Simulation summary

Task: estimate the anisotropic Eliashberg theory in PBEsol result for Ta2Ru6B (Fm-3m).
Answer: superconducting critical temperature T_c (anisotropic Migdal–Eliashberg) 2.1 K

Q: What does r²SCAN give for Fe8Co2Ge (C2/m, no. 12)?
A: The V/N is 12 Å3/atom.

Task: estimate the r²SCAN result for Mg4TiN4 (Cmcm, no. 63) (temperature: 900, carriers: holes, doping: 19).
Answer: longitudinal elastic stiffness given to AMSET 221 GPa

Q: What does r²SCAN+rVV10 give for Ca3BiN (P63/mmc)?
A: The ΔE_f is -1.2 eV atom⁻¹.

Task: estimate the HSE06 result for Pb3O4 (Pbam).
Answer: computed direct gap E_g^dir 2.57 eV

Task: estimate the r²SCAN+rVV10 result for SbSiSe (P-1).
Answer: maximum directional lattice thermal conductivity at 300 K from the Boltzmann transport equation with r2SCAN 9.61 W m⁻¹ K⁻¹

Q: What does r²SCAN give for ScPd3Sn (Pnma)?
A: The net spin moment is 0.0 Bohr magnetons per atom.

Q: What does r²SCAN give for the (100) surface of VOs (Pm-3m)?
A: The surface energy per unit area is 3.1 J/m2.

Q: What does phonons alone in r²SCAN, at 300 K give for Pd8InGe2 (Immm, no. 71)?
A: The electron λ_mfp (300 K, r2SCAN, any SOC correction applied) is 14.0 nm and the intrinsic (phonon-limited) resistivity ρ at 300 K is 11.39 μΩ cm.

Q: What does r²SCAN give for the (001) surface of AgCuAl2S4 (I-42m, no. 121)?
A: The surface energy per unit area is 0.5 J/m2.

Q: What does r²SCAN, at 300 K with vibrations give for barium yttrium oxide (Pnma, no. 62)?
A: The r2SCAN volume at 300 K including vibrational effects is 15.75 Å3/atom.

Q: What does r²SCAN give for Fe5Ni (P-3m1, no. 164)?
A: The V/N is 12 Å3/atom.

Task: estimate the Boltzmann equation in r²SCAN result for SrLaInO4 (Pca21).
Answer: proportion of κ_L due to wave-like phonon tunnelling at 300 K (Boltzmann equation, r2SCAN) 15.85 %, highest-to-lowest directional ratio of lattice thermal conductivity κ_l at 300 K obtained by solving the BTE with r2SCAN force constants 1.31, r2SCAN phonon thermal conductivity κ_ph in the direction of poorest heat conduction at 300 K 2.70 W m⁻¹ K⁻¹, r2SCAN BTE mode-averaged phonon linewidth normalized by frequency at 300 K 3.55 % and orientation-averaged phonon thermal conductivity at 300 K from r²SCAN Boltzmann transport calculations 3.18 W m⁻¹ K⁻¹

Task: estimate the HSE06 result for BaZnCl4 (Pnna, no. 52).
Answer: V/N 29 Å3/atom
As measured, BaZnCl4 (Pbcn) has a volume of 28.37 Å³/atom (diffraction).

Task: estimate the r²SCAN+U result for Mg30MnCrO32 (P4/mmm, no. 123) (remark: the magnetic order is undecided).
Answer: site magnetic moment (max.) 4.20 Bohr magnetons, magnetization 0.17 T and E(lowest non-FM order) − E(FM) 0.0 meV per magnetic atom

Q: What does a photodiode's simulation (drift-diffusion, with HSE06's gap and AMSET on r²SCAN's bands) give for SrSCl (Cmce, no. 64) (wavelength: 160, thickness: 2000, diameter: 50, bias: 3, gap: HSE06, bands: semilocal)?
A: The photodiode cut-off frequency is 0.31 GHz, the QE (λ = 160 nm) is 100 %, the efficiency-bandwidth product is 0.31 GHz and the J_sat is 14.2 A/cm².

Task: estimate the HSE06 result for Al2Ge2O7 (C2/c).
Answer: computed band gap 5.7 eV

Task: estimate the HSE06 result for Sr2Mn2O5 (Pbam, no. 55).
Answer: thermal-conductivity-weighted median phonon mean free path at 300 K from HSE06 BTE calculations 18.3 nm and relative contribution of four-phonon processes to the scattering of heat-carrying modes at 300 K, from the Boltzmann transport equation with HSE06 7.8 %

Q: What does HSEsol give for layered hexagonal MgMoN2?
A: The V/N is 9 Å3/atom.
As measured, it has a volume of 9.68 Å³/atom (298 K, diffraction).

Task: estimate the r²SCAN, with independent particles result for PrAuCd (P-62m, no. 189).
Answer: extinction coefficient κ of the film at a wavelength of 193 nm 1.63 and 193 nm refractive index (RI) of the film 1.17

Q: What does r²SCAN give for Ti4CuO2 (P21/m) (no spin)?
A: The V/N is 12 Å3/atom.

Task: estimate the r²SCAN+rVV10 result for Ca3SnSe4 (P4/mmm, no. 123).
Answer: ΔE_f -1.9 eV atom⁻¹

Task: estimate the HSE06 result for Cd4TeSe3 (I-42m, no. 121).
Answer: computed band gap 1.5 eV

Task: estimate the HSE06 result for SrIn2O4 (Pnma) (temperature: 300).
Answer: phonon thermal conductivity along c at 300 K from Boltzmann transport calculations with the HSE06 hybrid functional 4.58 W m⁻¹ K⁻¹

Task: estimate the r²SCAN result for AgCuZnGeTe4 (I-4, no. 82).
Answer: crystal density 5.91 g/cm³, ΔE vs. competing phases 3 meV atom⁻¹ and cohesive energy 2.88 eV atom⁻¹

Task: estimate the GLLB-SC result for monoclinic Y2MoO6.
Answer: computed offset of the lowest direct bandgap above the fundamental bandgap with the GLLB-SC functional 0.00 eV

Q: What does G0W0 with spin-orbit coupling give for Ti2SnO6 (P-31m, no. 162)?
A: The computed band gap is 3.6 eV.

Task: estimate the r²SCAN+U result for Cr8O21 (P1).
Answer: site magnetic moment (max.) 2.27 Bohr magnetons, magnetization 0.00 T and E(lowest non-FM order) − E(FM) -15 meV per magnetic atom

Q: What does HSEsol give for AlTi2O5 (Cmcm)?
A: The net spin moment is 0.0 Bohr magnetons per atom.

Task: estimate the r²SCAN+rVV10 result for the (100) surface of TlSe-type thallium monosulfide.
Answer: surface energy per unit area 0.3 J/m2

Task: estimate the r²SCAN+rVV10 result for SrSiN2 (P2_1/c, no. 14).
Answer: V/N 14 Å3/atom
In experiments on it, the volume is 13.71 Å³/atom (150 K, diffraction).

Q: What does r²SCAN give for YPd5Hg2 (I4/mmm)?
A: The net spin moment is 0.0 Bohr magnetons per atom.